First-principles data

Formula, Symmetry, System, experiment, Functional, Remark, Result
PtNi, R-3m, -1% biaxial strain in the (11-20) plane, "unstrained Ni0.5Pt0.5 (alloy, Fm-3m): saturation moment per atom = 0.22 μB (average moment per atom)", LDA, -, net magnetization 0.45 μB/atom
B₃P₂Sb, P3m1, "(0001) in-plane biaxial strain of +1.5%, no out-of-plane cell relaxation", -, HSE, -, calculated direct band gap 2.115 eV
Mg₂CdHg₄Se₇, R3m, -, -, r²SCAN, -, lowest zone-center optical phonon frequency (negative if imaginary) 14.87 cm-1
MoTiSiGe₃, C2, -, -, HSE12+SOC, -, calculated VBM–CBM gap 0.00 eV
CdMg₃O₄, R3̄m, -, -, HSE, -, average electron effective mass 0.39 m₀
Fe4HfSi3, P4/mmm, -3% biaxial strain in the (001) plane, -, optB88-vdW, -, lowest zone-center optical phonon frequency (negative if imaginary) 159.8 cm-1
Ba₂SrRuS₆, R3̄, -, -, AM05, not the ground state; doubtful: it includes the strain energy of another functional's geometry, E_f -1.05 eV atom⁻¹
LaCu₂BiO₂Se₂, P4mm, -, -, MS-B86bl, -, mean atomic volume 17.8 Å³/atom
SnGe, Pmma, under an applied pressure of 2 GPa, -, HSE, -, DOS within ~0.2 eV of EF 0.028 states/eV per atom
Sc₃AlIr₄, Im3̄m, -, -, GGA-PBEsol, -, longitudinal wave speed cL in a polycrystal 5.056 km/s; aggregate shear-wave velocity VS 2.696 km/s; Debye temperature from elastic wave velocities 359.9 K
VMoP2, Pmc21, -, -, HSE, -, E_f -0.80 eV atom⁻¹
Hf5Ni3, P4/mmm, -, -, SevenNet-0 (machine-learned potential), without LO-TO splitting, maximum zone-center phonon frequency (no LO-TO splitting) 129 cm-1
AlSe, C2/m, -, -, rev-vdW-DF2, without LO-TO splitting, maximum zone-center phonon frequency (no LO-TO splitting) 450 cm-1
Hf₅S₃Se₅Te₂, P3m1, "(0001) biaxial strain, ε = +4.5%", -, rVV10, -, E_strain 35.13 meV atom⁻¹; half-trace of the in-plane stress tensor (compression negative) 4.631 GPa
ilmenite-type CdSnO₃, -, +1.5% strain applied along the [112̄0] axis, -, r²SCAN, -, lowest zone-center optical phonon frequency (negative if imaginary) 107.7 cm-1; ⟨ε∞⟩ 4.360; mean long-wavelength refractive index 2.088
CaTaVO₆, Cm, -, -, GGA-PBEsol, doubtful, lattice constant a 10.74 Å; β (conventional cell) 100.9 °